Simulation summary

Formula; Space group; System; experimental value; Theory; Volume [Å³/atom]
orthorhombic Mg₂Zn₂STe₃; Pmm2; -; -; OFR2; 27.6
orthorhombic Li₂SiS₃; Cmc2₁; at 6 GPa; -; HSE06; 17.4
tetragonal BeCdZn₂S₄; I4̄2m; -; -; B3LYP+SOC; 20.2
tetragonal ordered AlP₀.₈As₀.₂; I4̄m2; at 2 GPa; -; PBEsol; 20.5
monoclinic V₂Al₃; C2/m; -; -; HSE06; 14.2
rhombohedral NaRb₂TlI₆; R3̄; -; -; r²SCAN+rVV10; 42.1
tetragonal Ti₄V; I4/m; -; -; HSE03; 16.5
monoclinic PbSiGe₂; C2/m; +2% uniaxial strain along [010]; -; PBEsol; 26.2
tetragonal Y₂VBiO₈; I4̄m2; -; -; PET-OMAD-S (machine-learned potential); 14.3
trigonal InGaAl₂Sb₄; P3m1; -; -; r2SCAN; 30.7
monoclinic ZrMoS₄; Cm; -; -; LDA; 18.2
hexagonal Mo₂GaC; P6̄m2; -; -; TPSS; 13.0
orthorhombic La₂SeSCl₂; Pmn2₁; -; -; optB88-vdW; 24.7
wolframite-type GaTaO₄; P2/c; -1.2% biaxial strain in the (001) plane; -; B3LYP; 10.7
NaLiCdSnTe4; I-4; -; -; HSE06; 35.8
rhombohedral Lu₃N₂; R3̄m; -; -; HISS; 16.7
monoclinic RbLiZnS₂; C2/c; -; -; PBEsol; 21.8
antiperovskite Rb₃AuO; Pm3̄m; -; volume = 33.29 Å³/atom (diffraction); PBEsol; 32.9
β-Y₂Si₂O₇; -; -; volume = 12.92 Å³/atom (280 K, diffraction); rev-vdW-DF2; 13.1
monoclinic InAl₄As₂Sb₃; Cm; +1% uniaxial strain along [010]; -; PET-OMAD-S+D3(BJ) (machine-learned potential); 26.6
cubic PtRuAl₂; Fm3̄m; -; -; PET-OMat-S (machine-learned potential); 13.9
tetragonal BaHfN₂; P4/nmm; -; -; MS-B86bl; 18.0
tetragonal AgSn₄; I4/mmm; -; -; PBEsol; 24.3
rhombohedral Ti₃Mo₃Sb₂; R32; -; -; rVV10; 17.2
orthorhombic CaN₆; Fddd; -; -; LDA; 12.3
trigonal Ga₃PAs₂; P3m1; -; -; r2SCAN; 21.9
trigonal ZrNbCGe; P3̄m1; -; -; r2SCAN; 15.4
orthorhombic VRuPtAu; Pmmm; -3% biaxial strain in the (100) plane; -; MACE-MPA-0 (machine-learned potential); 14.5
Mg3ZnO4; P-6m2; -; -; AM05; 11.4
orthorhombic Cd₂SnS₃; Immm; -; -; HSE06; 21.7
tetragonal Zn₄P₂IBr; I4̄; -; -; LDA; 23.1
cubic CoNi₃Al₈; Pm3̄m; -; -; PET-OMat-S (machine-learned potential); 15.2